DFT results

compound & symmetry & case & experimental value & theory & remark & result \\
\hline
orthorhombic In6AlBN2P6 & Imm2 & uniaxial [010] strain of +0.75% & - & DFT-PBE & - & maximum first-shell N–neighbour separation r_max 2.256 Å; average transverse strain -0.209 % \\
CdMgSSe & R3m & - & - & DFT (LDA) & without LO-TO splitting & maximum zone-center phonon frequency (no LO-TO splitting) 348 cm-1 \\
tetragonal tungsten silicide & I4/mmm & ε_biax = -0.8% in the (001) plane & WSi2 (I4/mmm): highest zone-centre phonon = 450 cm⁻¹ (film, Raman scattering) & DFT-PBE & without LO-TO splitting & maximum zone-center phonon frequency (no LO-TO splitting) 435 cm-1 \\
orthorhombic Ag5AuSn2 & Amm2 & - & - & DFT-PBE & - & average volume per atom 20 A^3/atom \\
trigonal Al3BP3Sb & P3m1 & - & - & PET-OMat-S (machine-learned potential) & without LO-TO splitting & maximum zone-center phonon frequency (no LO-TO splitting) 585 cm-1 \\
rhombohedral CdSn3S4 & R-3m & uniaxial [0001] strain of +1.5% & - & DFT-PBE & - & average volume per atom 24 A^3/atom \\
trigonal YInAl2O6 & P-3m1 & at the lattice parameters of ScInAl2O6 & - & DFT-PBEsol & - & total (electronic + ionic) dielectric constant 11 \\
antiperovskite La3AlN & - & - & - & DFT-PBEsol & without LO-TO splitting & maximum zone-center phonon frequency (no LO-TO splitting) 324 cm-1 \\
Hf2P3I3 & Pm & -0.8% biaxial strain in the (001) plane & - & PBE+D3(BJ) & - & a 5.744 Å; length of lattice vector b 3.764 Å; c-axis length 9.190 Å; D_calc 6.996 g/cm^3; mean nearest-neighbour (NN) spacing 2.620 Å; minimum first-shell coordination distance d_min of Hf 2.519 Å \\
SnZnPF & P4/mmm & - & - & DFT-PBEsol & - & ΔEf -0.7 eV per atom \\
rhombohedral Zn4S2SeTe & R3m & - & - & DFT-PBE & - & a 4.037 Å; c-axis length 39.59 Å; D_calc 4.746 g/cm^3; mean nearest-neighbour (NN) spacing 2.423 Å \\
cubic perovskite thallium manganese trifluoride & - & under uniaxial strain of +2.25% in the [001] direction, other dimensions fixed & - & r2SCANh & - & magnetic moment 0.0 μ_B/atom \\
cubic HfPtSi & F-43m & 16 GPa & - & DFT-r2SCAN & - & calculated minimum direct band gap 2.564 eV \\
tetragonal BaPbRu2O6 & P4_2/mcm & - & - & DFT-HSE06 & - & largest atomic spin magnetic moment 1.359 μ_B \\
rock-salt zinc monoxide & - & ε_biax = +0.8% in the (001) plane & unstrained ZnO (wurtzite, P63mc): electron mass = 0.28 m_e (isotropic) & WC & - & electron band mass 0.18 m_0 \\
LaB6 & Pm-3m & - & - & WC & - & mean density of states in a window of roughly ±0.2 eV centred on EF 0.132 states/eV per atom \\
rhombohedral RuNiSi4 & R-3m & - & - & DFT-PBEsol & - & average volume per atom 14 A^3/atom \\
cubic Cs2LiInBr6 & Fm-3m & - & - & DFT-PBE & - & calculated bandgap 1.6 eV \\
cubic hafnium(III) nitride & Fm-3m & at the lattice parameters of TiN & - & BLYP & - & calculated bandgap 0.0 eV \\
cubic Si5C3 & P-43m & ε_biax = +1.5% in the (001) plane & - & DFT-PBE & - & average volume per atom 13 A^3/atom \\
InGa3O6 & R-3 & R-3 order with 12% unlike pairs & (In0.25Ga0.75)2O3 (alloy): band gap = 4.55 eV (film) & HSE06@PBE & - & calculated bandgap 3.7 eV \\
HfMoN2 & P3m1 & -2.4% biaxial strain in the (0001) plane & - & DFT-PBEsol & - & average volume per atom 10 A^3/atom \\
tetragonal K4PtNiH4 & P4/mmm & uniaxial [110] strain of -3% & - & DFT-PBEsol & - & min. optical phonon freq. at Γ (imag. as negative) 32.13 cm-1 \\
cubic ScInO3 & Pm-3m & - & - & revPBE & - & min. optical phonon freq. at Γ (imag. as negative) -277.2 cm-1 \\
full-Heusler NbFe2Al & - & - & - & DFT-PBEsol & - & calculated bandgap 0.2 eV \\
trigonal Sn2GeTe3 & P-3m1 & sheared by +2.4% between the [1-100] and [0001] axes & - & DFT (LDA) & - & calculated bandgap 0.0 eV \\
K2LiAs & P63/mmc & - & - & DFT-PBEsol & - & electron band mass 0.14 m_0 \\
ErMg2 Laves phase & - & - & ordered moment = 7.6 μB (for Er, 3.7 K, neutron powder diffraction) & WC & - & mean density of states in a window of roughly ±0.4 eV centred on EF 3.831 states/eV per atom; spin polarisation of the electronic states near the Fermi level -79.86 %; largest atomic spin magnetic moment 2.356 μ_B \\
PbBi & R-3m & - & - & PET-MAD-S 1.6 (machine-learned potential) & - & average volume per atom 32 A^3/atom \\
VRuO4 & Cmmm & +1.2% uniaxial strain along [001] & - & DFT-PBE & - & maximum first-shell V–neighbour separation r_max 1.916 Å; average transverse strain -0.374 % \\
h-magnesium monoxide & P6_3/mmc & ε_biax = -1.6% in the (11-20) plane & - & DFT-PBE & - & strain component in the direction normal to (11-20) 1.802 % \\
orthorhombic Ta2WCN2 & Amm2 & uniaxial [010] strain of -1.5% & - & DFT-PBE & - & maximum first-shell Ta–neighbour separation r_max 2.184 Å; average transverse strain 0.407 % \\